| formula | symmetry | case | method | remark | result | expt. |
|---|---|---|---|---|---|---|
| Ga2TeSe | P3m1 | neutral gallium-site vacancy (site 6 of 6), 36 atoms/cell | HSE06+D3(BJ) | - | calculated largest spacing between adjacent energy levels near the Fermi level 0.394 eV; calculated E_LUMO − E_HOMO 0.000 eV | GaTe0.5Se0.5 (alloy, monoclinic, C2/m): band gap = 1.8 eV (nanostructure, photoluminescence) |
| LaGaOSe2 | Pca2_1 | neutral oxygen-site vacancy, 40 atoms/cell | DFT-HSE06 | - | calculated largest spacing between adjacent energy levels near the Fermi level 1.018 eV; calculated E_LUMO − E_HOMO 0.851 eV | - |
| AcOH | R-3m | (10-10) surface, 4.8 Å film | DFT-HSE06 | - | E_vac − E_VBM 4.27 eV | - |
| MgAs2O6 | P-31m | - | DFT-r2SCAN | doubtful | hole effective mass (harmonic mean over directions) 3.055 m₀ | - |
| Sn5S6Se4 | C2/m | freestanding sheet, 1-layer | HISS | - | calculated E_g^dir 2.107 eV | bulk SnS1.2Se0.8 (alloy, P-3m1): optical gap = 1.71 eV (300 K, piezoreflectance) |
| Cu2SiS2Se | Imm2 | (010) surface, 22.0 Å film | PBEsol+D3(BJ) | - | E_vac − E_VBM 4.60 eV | - |
| InGaBAs3 | Imm2 | substitutional carbon on the arsenic site (next to 2 B), 1/15 substitution | DFT-r2SCAN | - | unit-cell parameter a 3.769 Å; lattice parameter b 3.897 Å; unit cell dimension c 16.83 Å; ⟨d⟩ from the doped site to its 2 NNs 1.581 Å; relative change in volume per atom -2.792 % | - |
| Ga3AlN3P | R3m | substitutional arsenic on the nitrogen site, 8.33% As doping | HISS | - | calculated largest spacing between adjacent energy levels near the Fermi level 0.899 eV; calculated E_LUMO − E_HOMO 0.899 eV | - |
| Mg3HgS4 | Cmmm | N substituting for S (next to 2 Hg and 4 Mg), 1 in 16 | DFT-HSE06 | - | calculated largest spacing between adjacent energy levels near the Fermi level 1.914 eV; calculated E_LUMO − E_HOMO 0.000 eV | - |
| Ag2CuIn4(0 0 1) surface | C2/m | d_slab = 5.4 Å | DFT (LDA) | - | DOS within ~0.2 eV of E_F 0.532 states/eV per atom | - |
| Ti2Ta | P6/mmm | (10-11) surface, 11.3 Å film | EAM (force field) | doubtful: the cells may differ in a second way, such as a distortion that only some of them made, so their differences needn't come from the stated change | γ_surf 1.34 J/m^2 | - |
| Sn3Ge5SeTe7 | P1 | substitutional antimony on the tellurium site (site 2 of 7), 1/14 substitution | DFT (LDA) | doubtful | energy of substitution 0.44 eV | - |
| GaAlNP | Pmn2_1 | neutral antisite gallium on the phosphorus sublattice, 32-atom cell, chemical potentials of the pure elements | DFT-PBEsol | - | ΔE_f 2.15 eV | - |
| Cs3KSc4Te8 | Imm2 | - | DFT-PBEsol | - | hole effective mass (harmonic mean over directions) 0.323 m₀; E_mix (ref. CsScTe2 and KScTe2, both P63/mmc) 4.482 meV/atom | - |
| double perovskite Sr2InReO6 | - | - | DFT-r2SCAN | - | magnetic moment per atom 0.20 μB per atom | - |
| Mg14CrGa | P-6m2 | neutral antisite chromium on the magnesium sublattice (next to 1 Cr, 1 Ga and 10 Mg), 32-atom cell, chemical potentials of the pure elements | r2SCAN+rVV10 | doubtful: it includes the strain energy of another functional's geometry | ΔE_f 0.83 eV | - |
| InGa2Al2P5(0 1 0) surface | Cm | d_slab = 7.8 Å | r2SCAN+SOC | doubtful: it includes the strain energy of another functional's geometry | γ_surf 0.89 J/m^2 | - |
| Sn2S3Se | - | substitutional antimony on the selenium site in a sheet, 1/6 substitution | r2SCAN+D3(BJ)-ATM | - | energy of substitution 2.21 eV | - |
| RbCaSb | - | (100) surface slab, thickness ≈ 11 Å, Sr substituted for the outermost Ca | DFT-HSE06 | - | calculated E_g^dir 1.514 eV | - |
| MgTi2Sn | P4/mmm | Pb substituting for Mg, 1 in 8 | vdW-DF2 | doubtful: it includes the strain energy of another functional's geometry | energy of substitution 1.15 eV | - |
| Ti3MoCu2 | P4/mmm | - | DFT-PBEsol | - | average volume per atom 14.5 Å³ per atom | - |
| Y2NiZn | Fm-3m | - | TM | - | DOS within ~0.4 eV of E_F 0.724 states/eV per atom | - |
| Fr2KRuF6 | Fm-3m | neutral Fr vacancy, 30-atom cell, from the pure elements | DFT-PBEsol | - | ΔE_f 2.56 eV | - |
| HfTiTaPd | P4mm | (110) surface, 9.1 Å film | DFT-r2SCAN | - | DOS within ~0.2 eV of E_F 1.011 states/eV per atom | - |